DFT results

Formula; Symmetry; Functional; Average volume per atom [A^3/atom]; experiment
GdRh₃Si₂; P6/mmm, no. 191; DFT (PBE); 16; -
Li₅HF₆; P1, no. 1; HSE06 hybrid DFT; 8; -
LaRuB4; Cmmm; r2SCAN meta-GGA; 11; -
CsLaZnTe₃; Cmcm, no. 63; DFT (PBEsol); 38; volume 37.97 Å³/atom (153 K, diffraction)
Ba₃PtSn; Pnma, no. 62; r2SCAN meta-GGA; 42; -
Rh3Tl2Pb; P6/mmm; r2SCAN meta-GGA; 21; -
AlP; Cmc21; HSE06 hybrid DFT; 21; -
Si₄B₂O₉F₄; P1, no. 1; DFT (PBE); 28; -
MnInO₃; Pnma, no. 62; r²SCAN+U; 11; -
Tl₂BiSbO₄; C2, no. 5; r²SCAN+rVV10; 20; -
HfBeZn; Immm, no. 71; r²SCAN+rVV10; 15; -
CsRbO; P2₁/m, no. 11; r²SCAN+rVV10; 28; -